Simulation summary

Task: estimate the DFT-PBEsol result for Ga3Al2Sb5 (space group Cm).
Answer: mean atomic volume 29 A^3/atom

Experiment gives MoN (P63mc) a volume of 10.01 Å³/atom (diffraction).
Task: estimate the DFT-PBEsol result for WC-type MoN (space group P-6m2).
Answer: mean atomic volume 10 A^3/atom

Q: What does MACE-MPA-0+D3(BJ) (machine-learned potential) give for Ca₂O₆SnTi (space group P4/mmm)?
A: The mean atomic volume is 12 A^3/atom.

Measurements on CrTe (P63/mmc) find a volume of 21.31 Å³/atom (diffraction).
Task: estimate the SevenNet-0 (machine-learned potential) result for NiAs-type CrTe (space group P63/mmc).
Answer: mean atomic volume 23 A^3/atom

Task: estimate the DFT (LDA) result for Ba2ZrSnO6 (space group P4/mmm).
Answer: mean atomic volume 14 A^3/atom

Q: What does DFT (LDA) give for Hf₅Mo₂N₈W (space group Pm)?
A: The mean atomic volume is 11 A^3/atom.

Measurements on PtSb2 (Pa-3) find a volume of 22.28 Å³/atom (diffraction).
Q: What does PET-OMat-S (machine-learned potential) give for pyrite-type PtSb₂?
A: The mean atomic volume is 23 A^3/atom.

Task: estimate the MACE-MPA-0 (machine-learned potential) result for O₆Pb₂SnTi (space group I4mm).
Answer: mean atomic volume 15 A^3/atom

Q: What does SevenNet-l3i5 (machine-learned potential) give for Al2ScGaO6 (space group Cm)?
A: The mean atomic volume is 10 A^3/atom.

Task: estimate the EAM (force field) result for Heusler TiAlCo2 (space group Fm-3m).
Answer: mean atomic volume 14 A^3/atom

Task: estimate the PBEsol+D3 result for CuAu-ordered Ga2AsP (space group P-4m2).
Answer: mean atomic volume 21 A^3/atom

Task: estimate the PET-OMAD-S+D3(BJ) (machine-learned potential) result for Al₂N₃Sc (space group Cm).
Answer: mean atomic volume 11 A^3/atom

Experiment gives Ru (P63/mmc) a volume of 13.55 Å³/atom (diffraction).
Task: estimate the DFT-PBE result for Ru (space group Fm-3m).
Answer: mean atomic volume 14 A^3/atom

As measured, PtSe2 (P-3m1) has a volume of 20.18 Å³/atom (diffraction).
Task: estimate the PBE+D3(BJ) result for 1T-PtSe2 (space group P-3m1).
Answer: mean atomic volume 20 A^3/atom

Experimentally, Mg (P63/mmc) has a volume of 23.24 Å³/atom (diffraction).
Q: What does PET-OMAD-S (machine-learned potential) give for Mg (space group Fm-3m)?
A: The mean atomic volume is 23 A^3/atom.

Task: estimate the DFT-PBEsol result for gamma-Ge₃N₄ (space group Fd-3m).
Answer: mean atomic volume 10 A^3/atom

Q: What does SevenNet-0 (machine-learned potential) give for CSiSn (space group P3m1)?
A: The mean atomic volume is 17 A^3/atom.

Task: estimate the DFT-PBE result for Ga4ScAlAs6 (space group Cm).
Answer: mean atomic volume 25 A^3/atom

Task: estimate the MACE-MPA-0 (machine-learned potential) result for AlGaNSb (space group P222₁).
Answer: mean atomic volume 18 A^3/atom

Task: estimate the MACE-MPA-0 (machine-learned potential) result for N₂NbTi (space group P-6m2).
Answer: mean atomic volume 10 A^3/atom

Q: What does WC give for La₃STe₂ (space group I4/mmm)?
A: The mean atomic volume is 30 A^3/atom.

When GeO2 (P42/mnm) is measured, the volume is 9.23 Å³/atom (diffraction).
Q: What does rigid-ion Morse (force field) give for GeO₂ (space group P6₄22)?
A: The mean atomic volume is 17 A^3/atom.

In experiments on LuO4Ta (P2/c), the volume is 11.92 Å³/atom (diffraction).
Q: What does DFT-PBE give for M'-LuO₄Ta?
A: The mean atomic volume is 12 A^3/atom.

Q: What does DFT-PBEsol give for HfRu₄Si₄Sr (space group C2/m)?
A: The mean atomic volume is 16 A^3/atom.